Computed values

At the MS2 level, tetragonal NbAu [P4/nmm] shows an average volume per atom of 17.4 Å3/atom.
According to r2SCAN, tetragonal Nb<sub>2</sub>TiAu<sub>2</sub> [I4/mmm] has a ρ(300 K) of 47.5 micro-ohm cm.
According to HISS, monoclinic Cs<sub>2</sub>TiF<sub>4</sub>Cl<sub>2</sub> [C2/m] (remark: without LO-TO splitting) has a highest-frequency Γ mode without LO–TO splitting of 606 cm-1.
According to r2SCAN, MgCdSeTe [Cc] has a formation energy of -0.95 eV per atom.
According to r2SCAN, hexagonal Li3P [P63/mmc] has an average volume per atom of 14.5 Å3/atom. Measurements on Li3P (P63/mmc) find a volume of 14.63 Å³/atom (167 K, diffraction).
According to PBEsol, CaLiAl [P-62m] has a formation energy of -0.05 eV per atom.
At the SevenNet-0 (machine-learned potential) level, AlNbO4 [F-43m] shows a wavenumber of the lowest-lying optical phonon at the Brillouin zone centre (negative if imaginary) of 53.16 cm-1.
According to RPA@r2SCAN, monoclinic NiAlF<sub>6</sub> [C2/m] has a formation energy of -2.65 eV per atom.
According to HSE06, alpha-tantalum hemicarbide has an average volume per atom of 13.7 Å3/atom. When Ta2C (P-3m1) is measured, the volume is 13.77 Å³/atom (293 K, diffraction).
At the PBEsol+D3 level, tetragonal Cd<sub>4</sub>SSe<sub>2</sub>Te [P-4m2] shows an average volume per atom of 28.0 Å3/atom.
At the MACE-MPA-0 (machine-learned potential) level, monoclinic Pb<sub>4</sub>Ge<sub>2</sub>S<sub>3</sub>Se<sub>3</sub> [C2/m] (remark: without LO-TO splitting) shows a highest-frequency Γ mode without LO–TO splitting of 207 cm-1.
At the r2SCAN level, double perovskite barium zinc tungstate (remark: doubtful: two programs disagree under PBEsol) shows a static dielectric constant κ of 31.9. In the lab, it shows a static permittivity of 28.1 (ceramic, at 8 GHz, sintered at 1340 C).
According to PBEsol, tetragonal HfNi<sub>2</sub>Si<sub>2</sub> [I4/mmm] has a bulk modulus of 190 GPa.
According to PET-OMat-S (machine-learned potential), orthorhombic Pd<sub>4</sub>Ge [Cmmm] has a bulk modulus of 144 GPa.
At the r2SCAN+SOC level, trigonal Mg<sub>4</sub>Zn<sub>4</sub>S<sub>7</sub>Se [P3m1] shows a hole effective mass (harmonic mean over directions) of 0.686 m₀.
According to rMGGAC, cubic MgZrIrMn [F-43m] has a D(E) averaged from about 0.2 eV below to about 0.2 eV above E<sub>F</sub> of 0.294 states/eV per atom, a mean magnitude of the group velocity on the Fermi surface of 4.727 10⁵ m/s, a spin polarization P close to the Fermi level of 97.43 % and a largest local spin magnetic moment μ<sub>spin</sub> of 4.096 μB.
According to LDA, cubic KNaSrSn [F-43m] has a computed E<sub>g</sub> (direct) of 0.585 eV.
According to LDA, trigonal CaZrP<sub>2</sub>O<sub>8</sub> [P-3m1] has a wavenumber of the lowest-lying optical phonon at the Brillouin zone centre (negative if imaginary) of -112.7 cm-1.
According to HSE06, orthorhombic SrPb<sub>4</sub>Se<sub>5</sub> [Immm] (on the lattice of SrSn4Se5) has a computed E<sub>gap</sub> of 1.23 eV.
At the r2SCAN level, RbHg2InSe4 [I222] shows a D<sub>calc</sub> of 5.825 g cm⁻³, a ⟨d<sub>NN</sub>⟩ of 2.640 angstrom, a cell length a of 6.940 angstrom, a b lattice parameter of 8.330 angstrom, a c-axis length of 9.046 angstrom and a mean bond length between the Rb site and its 8 nearest neighbours of 3.661 angstrom.
At the SCAN0 level, trigonal MgCd<sub>5</sub>Se<sub>4</sub>Te<sub>2</sub> [P3m1] shows a computed E<sub>g</sub> (direct) of 1.881 eV.
At the r2SCAN level, cubic Y<sub>2</sub>ZnIn [Fm-3m] shows an average volume per atom of 24.7 Å3/atom.
According to PBEsol, Cs5AgI4 [I4/mmm] has a wavenumber of the lowest-lying optical phonon at the Brillouin zone centre (negative if imaginary) of 11.37 cm-1 and a n<sub>avg</sub> (long-wavelength limit, mean over directions) of 1.796.
At the HSE06 level, triclinic Zr<sub>3</sub>CuAu<sub>2</sub>Ga<sub>3</sub>Sn<sub>3</sub> [P-1] (-2% biaxial strain in the (010) plane) shows an average volume per atom of 18.5 Å3/atom.